LaSiAsO6 (P-6c2) / HSE06 / calculated least direct gap 6.47 eV
Gd₂O₃ (C2/m) / r2SCAN / volume 14.4 Å³ per atom [experiment: Gd2O3 (Ia-3): volume 15.80 Å³/atom (293 K, diffraction)]
CoNi2Ga7 (I4/mmm), spin-orbit: if heavy / anisotropic Eliashberg theory in r²SCAN / superconducting temperature by anisotropic Eliashberg theory in r2SCAN, with any correction for spin-orbit coupling 2.5 K
Pt₄HfS₆ (C2/m) / r²SCAN+D4 / density 7.61 g/cm³ / energy above competing phases 219 meV/atom
ScMgNiIn (F-43m) / HSE06 / net magnetic moment 0.00 μB per atom
AgScV₂Te₄ (R3m) / HSE06 / calculated band gap 0.77 eV
TlPb₂Ni₂V₃O₁₂ (I4₁/acd), temperature: 300 / Boltzmann equation in PET-OMat, on a structure that the potential relaxed and DFT didn't / mean lattice thermal conductivity at 300 K by the Boltzmann equation in a learned potential 0.93 W/(m K) / lattice thermal conductivity in its best direction at 300 K by the Boltzmann equation in a learned potential 1.02 W/(m K) / lattice thermal conductivity in its worst direction at 300 K by the Boltzmann equation in a learned potential 0.74 W/(m K) / ratio of the best direction's lattice thermal conductivity to the worst's at 300 K by the Boltzmann equation in a learned potential 1.38 / mean lattice thermal conductivity with one isotope of each element at 300 K by the Boltzmann equation in a learned potential 0.93 W/(m K) / mean width of the phonons, as a share of their frequency, at 300 K by the Boltzmann equation in a learned potential 5.30 %
CuAu-ordered GaAlAs₂, temperature: 300 / HSE06 / lattice thermal conductivity in its best direction at 300 K by the Boltzmann equation in HSE06 44.93 W/(m K) / mean lattice thermal conductivity with one isotope of each element at 300 K by the Boltzmann equation in HSE06 43.82 W/(m K) / share of the heat-carrying phonons' scattering that is by four-phonon collisions at 300 K by the Boltzmann equation in HSE06 9.8 % / free path beyond which half of the heat is carried at 300 K by the Boltzmann equation in HSE06 261.8 nm / lattice thermal conductivity along a at 300 K by the Boltzmann equation in HSE06 44.93 W/(m K) / lattice thermal conductivity along b at 300 K by the Boltzmann equation in HSE06 44.93 W/(m K) [experiment: Al0.5Ga0.5As (alloy, F-43m): thermal conductivity 11 W/(m K) (alloy)]
BaGa₃AlThN₆ (P1), compare: mixture / RPBE against the same mixture relaxed again / energy in RPBE above the mixture of its competing phases 90 meV per atom
AcHO (F-43m) / r2SCAN / formation energy -2.35 eV per atom
ScHf₂B₂N₂ (R-3m) / optB86b-vdW / volume 10.8 Å³ per atom
K₅CaNi₆O₁₂ (P1) / r²SCAN+U / formation energy -1.38 eV per atom
SrErAl₃SiO₃N₄ (P6₃mc) / G₀W₀@r²SCAN (remark: 4f levels left out) / least direct gap by G0W0 from r2SCAN 4.34 eV / excess of the least direct gap over the band gap by G0W0 from r2SCAN 0.00 eV
ZnBe₃Te₄ (I-43m), (100) surface plane / r2SCAN / surface energy 0.77 J/m²
Zr₈Re (R-3) / r2SCAN / resistivity at 300 K of a square wire 8 nm wide in r2SCAN 149.1 μΩ cm
TiO2-OI (Pbca) / r²SCAN with the gap of HSE06, with independent particles / film's extinction coefficient k at 532 nm 0.00 / film's refractive index n at 532 nm 2.61
wurtzite-derived orthorhombic ZnSnN₂ (Pna2₁), temperature: 300, grain: 20 / r2SCAN / lattice thermal conductivity along c at 300 K by the Boltzmann equation in r2SCAN 46.73 W/(m K)
GaAlN₂ (Pna2₁), temperature: 300, mass of: Al, mass: 65.4 / Boltzmann equation in PET-MAD, on a structure that the potential relaxed and DFT didn't, with Al's mass set to 65.4 / share of the lattice thermal conductivity that is tunnelling between modes at 300 K by the Boltzmann equation in a learned potential, with one element's mass changed 0.18 % / share of the heat-carrying phonons' scattering that is by four-phonon collisions at 300 K by the Boltzmann equation in a learned potential, with one element's mass changed 4.2 % / free path beyond which half of the heat is carried at 300 K by the Boltzmann equation in a learned potential, with one element's mass changed 363.4 nm / lattice thermal conductivity along a at 300 K by the Boltzmann equation in a learned potential, with one element's mass changed 177.29 W/(m K) / lattice thermal conductivity along b at 300 K by the Boltzmann equation in a learned potential, with one element's mass changed 171.68 W/(m K) / lattice thermal conductivity along c at 300 K by the Boltzmann equation in a learned potential, with one element's mass changed 180.49 W/(m K)
BeZnSn₂As₄ (I-4) / r2SCAN / density 5.35 g/cm³ / energy above competing phases 5 meV/atom
Mg₂AlSbN₄ (I-4), temperature: 300 / r2SCAN / lattice thermal conductivity along c at 300 K by the Boltzmann equation in r2SCAN 56.26 W/(m K)
TlTe2O6 (C2/m) / HSE06 / calculated band gap 2.48 eV
Y₂Au₂In (P4/mbm) / r2SCAN / volume 23.4 Å³ per atom
KTaSb₂O₆ (Pmm2), (100) surface plane / r2SCAN / surface energy 0.59 J/m²
Y₄GaS₃ (R-3m), (01-18) surface plane / PBEsol / work function 3.09 eV